First-principles data

[LDA+U] C2MnN2S2 (space group No. 2): largest spin moment on one atom = 4.482 μB [experiment: C2MnN2S2 (C2/m): ordered moment = 4.02 μB (for Mn, 1.5 K, neutron powder diffraction)]
[DFT-PBEsol] Al4AsB2P5 (space group No. 156), biaxial ε_∥ = -0.75%, (0001) plane: lowest optical phonon at the zone centre (negative if imaginary) = 54.48 cm⁻¹
[DFT-PBEsol] AgPt2Sn (space group No. 225) (remark: without LO-TO splitting): top optical phonon = 160 cm⁻¹
[hybrid DFT (HSE06)] ZrTeH2 (space group R3m): density = 6.569 g/cm³, mean distance to the nearest neighbour = 2.253 Å, lattice constant a = 3.591 Å, lattice constant c = 15.00 Å, mean distance from the Te site to its 14 nearest neighbours = 3.080 Å
[HSEsol] Al5GaN3P3 (space group No. 156): theoretical band gap = 0.16 eV
[r2SCAN+rVV10+SOC] CrGa2S4 (space group No. 164), biaxial ε_∥ = -1.5%, (0001) plane: net moment = 0.55 μB per atom
[LAK] scandium oxysulphide (space group No. 164), uniaxial ε_[0001] = -4.5%, ε_⊥ = 0: energy relative to the unstrained cell = 25.03 meV/atom, uniaxial stress, positive in tension = -12.82 GPa
[DFT-PBEsol] Au5Se (space group No. 189): energy of formation = 0.12 eV per atom
[GFN1-xTB (tight binding)] Si5Sn (space group No. 119), ε_[110] = +3.6%, uniaxial: volume = 23.7 Å³ per atom
[PBEsol+D3(BJ)] CdI4Na2 (space group No. 65): transverse speed of sound in a polycrystal = 1.429 km/s, elastic Debye temperature = 147.6 K
[HSE06+D3(BJ)] VCl2 (space group C2/m), +1.5% shear strain between [010] and [001]: theoretical band gap = 4.09 eV
[rev-vdW-DF2] Bi2OS2 (space group Ibam), +4.5% shear strain between [100] and [001]: theoretical band gap = 1.45 eV [experiment: unstrained Bi2OS2 (tetragonal layered, CeOBiS2 type, P4/nmm): band gap = 0.99 eV (powder, diffuse reflectance)]
[hybrid DFT (HSE06)] MgO4Te (space group No. 82) (remark: without LO-TO splitting): top optical phonon = 904 cm⁻¹
[r2SCAN+D4] CaMgPH (space group R-3m), +2% biaxial strain in the (11-20) plane, other dimensions held: theoretical band gap = 1.69 eV
[evGW@r2SCAN] LaNaSe2 (space group No. 164): theoretical band gap = 3.79 eV
[hybrid DFT (HSE06)] Al2In2NP3 (space group No. 25), ε_[010] = +1.5%, uniaxial: lowest optical phonon at the zone centre (negative if imaginary) = 72.62 cm⁻¹
[hybrid DFT (HSE06)] AgZnZr (space group No. 187) (remark: without LO-TO splitting): top optical phonon = 184 cm⁻¹
[DFT-PBEsol] Ag2O6TeZn2 (space group No. 12), 16 GPa (remark: doubtful: the gap is so narrow that the bands may be crossed or inverted): theoretical band gap = 0.04 eV
[PET-MAD-S 1.6 (machine-learned potential)] Cu2ZnSiS4 (space group Pmn21), -1.5% biaxial strain in the (001) plane: volume = 17.6 Å³ per atom [experiment: unstrained Cu2ZnSiS4 (Pmn21): volume = 18.26 Å³/atom (296 K, diffraction)]
[DFT-PBEsol] Al5As4Sb (space group No. 44): energy of formation = -0.36 eV per atom
[r2SCAN+D3(BJ)] trigonal Se (space group P3121), -1% biaxial strain in the (10-10) plane (remark: without LO-TO splitting): top optical phonon = 236 cm⁻¹ [experiment: unstrained Se (trigonal, P3121): highest zone-centre phonon = 238 cm⁻¹ (A1 mode, Raman)]
[DFT (LDA)] Ge3Si2Sn (space group No. 8): theoretical band gap = 0.20 eV
[rev-vdW-DF2] AuCuTi (space group No. 107): net moment = 0.11 μB per atom
[GW (G0W0 from r2SCAN)] NNbO2Sr (space group No. 46): theoretical band gap = 2.98 eV [experiment: NNbO2Sr (alloy, I4/mcm): band gap = 1.9 eV (optical absorption edge)]